TiCr2Mn in F-43m by HSE06 hybrid DFT → density of states within about 0.2 eV of the Fermi level 0.676 states/eV per atom, mean Fermi velocity 4.440 10⁵ m/s
Zr2Mg in I4/mmm by r2SCAN meta-GGA → density of states within about 0.2 eV of the Fermi level 0.744 states/eV per atom, mean Fermi velocity 3.287 10⁵ m/s, Drude plasma energy (mean over directions) 3.499 eV, Drude plasma energy (in the basal plane) 3.783 eV, Drude plasma energy (along c) 2.849 eV, resistivity times mean free path, ρλ (mean over directions) 17.37 10⁻¹⁶ Ω m²
Ba2NiCu in Amm2 by AM05 → density of states within about 0.2 eV of the Fermi level 0.860 states/eV per atom, mean Fermi velocity 2.995 10⁵ m/s
SrMgCd5 in I-4m2 by GGA-PBEsol → density of states within about 0.2 eV of the Fermi level 0.310 states/eV per atom
MoTa2W3 in P-3m1 by r2SCAN meta-GGA → density of states within about 0.2 eV of the Fermi level 0.425 states/eV per atom, Drude plasma energy (mean over directions) 7.070 eV, Drude plasma energy (in the basal plane) 7.051 eV, Drude plasma energy (along c) 7.109 eV, resistivity times mean free path, ρλ (mean over directions) 9.128 10⁻¹⁶ Ω m², resistivity times mean free path, ρλ (in the basal plane) 9.152 10⁻¹⁶ Ω m²
full-Heusler MnCo2Si, +0.5% (001) biaxial strain by r2SCAN meta-GGA → density of states within about 0.2 eV of the Fermi level 0.281 states/eV per atom, mean Fermi velocity 5.612 10⁵ m/s, spin polarisation near the Fermi level 98.80 %, largest spin moment on one atom 3.156 μB, energy relative to the unstrained cell 0.534 meV/atom, mean in-plane stress, positive in tension 1.628 GPa; vs measured: unstrained MnCo2Si (Heusler, Fm-3m): ordered moment = 3.57 μB (for Mn)
Zn4GaSn in Pmmm by HSE06 hybrid DFT → density of states within about 0.2 eV of the Fermi level 0.277 states/eV per atom
Zr3Al in Pmmn by HSE06 hybrid DFT → density of states within about 0.2 eV of the Fermi level 0.595 states/eV per atom
V4GaGe in P4/mmm, +1% (001) biaxial strain by HSE06 hybrid DFT → density of states within about 0.2 eV of the Fermi level 0.411 states/eV per atom, energy relative to the unstrained cell 2.835 meV/atom, mean in-plane stress, positive in tension 3.397 GPa
HfTaNbCu in F-43m, using the HfTaNbIr cell parameters by OFR2 → density of states within about 0.2 eV of the Fermi level 0.814 states/eV per atom, mean Fermi velocity 3.549 10⁵ m/s
Cu5In in P-6m2 by optB86b-vdW → density of states within about 0.2 eV of the Fermi level 0.277 states/eV per atom
V4SnB2Se in P-6m2, using the V4SnC2Se cell parameters by LDA+U → density of states within about 0.2 eV of the Fermi level 0.543 states/eV per atom
Ti3TaZn2 in P-3m1 by optPBE-vdW → density of states within about 0.2 eV of the Fermi level 1.314 states/eV per atom
V3Cu in Cmmm by MS-B86bl → density of states within about 0.2 eV of the Fermi level 0.927 states/eV per atom, mean Fermi velocity 3.259 10⁵ m/s
W3Ru in Immm by optB88-vdW → density of states within about 0.2 eV of the Fermi level 0.842 states/eV per atom, mean Fermi velocity 4.246 10⁵ m/s
ZnPd2Cu in Fm-3m by DFT-LDA → density of states within about 0.2 eV of the Fermi level 0.173 states/eV per atom, mean Fermi velocity 9.568 10⁵ m/s
TaNb3 in P2/m by LDA (VWN) → density of states within about 0.2 eV of the Fermi level 1.519 states/eV per atom, mean Fermi velocity 4.025 10⁵ m/s
TaAu4 in I4/m by r2SCAN+rVV10 → density of states within about 0.2 eV of the Fermi level 0.642 states/eV per atom
ZnAu2Sn in Fm-3m, on the lattice of MgAu2Sn by WC → density of states within about 0.2 eV of the Fermi level 0.397 states/eV per atom, mean Fermi velocity 11.53 10⁵ m/s
SrCaMg4Si2Sn2 in Amm2 by DFT-LDA → density of states within about 0.2 eV of the Fermi level 0.356 states/eV per atom
Ti4N3 in I4/mmm by r2SCAN meta-GGA → density of states within about 0.2 eV of the Fermi level 0.527 states/eV per atom
Ba4Cu in Pm-3m by HSE06 hybrid DFT → density of states within about 0.2 eV of the Fermi level 0.773 states/eV per atom, shear modulus (Hill average) 7.17 GPa, Young's modulus (Hill average) 17.83 GPa, elastic constant C11 20.56 GPa, elastic constant C12 7.05 GPa, elastic constant C44 7.47 GPa
Ti4C2SbTe in P-6m2, on the lattice of Hf4C2SbTe by GGA-PBEsol (remark: doubtful: the average over energy may be far from the value at the Fermi level itself, and can even change the other way) → density of states within about 0.2 eV of the Fermi level 0.599 states/eV per atom
VPd3Au2 in Cmmm, using the TiPd3Au2 cell parameters by HSE06 hybrid DFT (remark: doubtful: the cell isn't fully relaxed) → density of states within about 0.2 eV of the Fermi level 0.296 states/eV per atom, spin polarisation near the Fermi level 20.48 %, largest spin moment on one atom 2.391 μB
FeCo2Ga in Fm-3m by WC → density of states within about 0.2 eV of the Fermi level 0.280 states/eV per atom, mean Fermi velocity 6.031 10⁵ m/s, spin polarisation near the Fermi level 57.36 %, largest spin moment on one atom 2.757 μB
Nb in Im-3m, -1.5% uniaxial strain along [001] by vdW-DF2 → density of states within about 0.2 eV of the Fermi level 1.710 states/eV per atom, mean Fermi velocity 5.019 10⁵ m/s, Drude plasma energy (mean over directions) 8.607 eV, Drude plasma energy (in the basal plane) 8.564 eV, Drude plasma energy (along c) 8.694 eV, resistivity times mean free path, ρλ (mean over directions) 4.122 10⁻¹⁶ Ω m²; vs measured: unstrained Nb (Im-3m): plasma energy = 7.91 eV (from infrared Drude fit, optical), plasma energy = 7.21 eV (from infrared Drude fit, optical), product of resistivity and mean free path = 3.7 10⁻¹⁶ Ω m² (the empirical constant of Goodman and Kuhn)
HfZrSiP in R3m by HISS → density of states within about 0.2 eV of the Fermi level 0.476 states/eV per atom, mean Fermi velocity 4.082 10⁵ m/s
Nb3MoRu2 in Cmmm by AM05 → density of states within about 0.2 eV of the Fermi level 0.773 states/eV per atom
ZrNbAl6 in Cmmm by HISS+SOC → density of states within about 0.2 eV of the Fermi level 0.199 states/eV per atom
Ba4Zn in I4/m by DFT-LDA → density of states within about 0.2 eV of the Fermi level 1.333 states/eV per atom
orthorhombic RuB2, +0.5% (010) biaxial strain by optB86b-vdW → density of states within about 0.2 eV of the Fermi level 0.226 states/eV per atom, energy relative to the unstrained cell 0.789 meV/atom, mean in-plane stress, positive in tension 2.981 GPa
Ti2TaW3 in Cmmm by AM05 → density of states within about 0.2 eV of the Fermi level 1.282 states/eV per atom